First-principles data

beta-TaNO, under biaxial strain of -3% in the (001) plane; PBE; volume 10.5 Å³ per atom; vs measured: unstrained TaNO (P21/c): volume 10.76 Å³/atom (diffraction)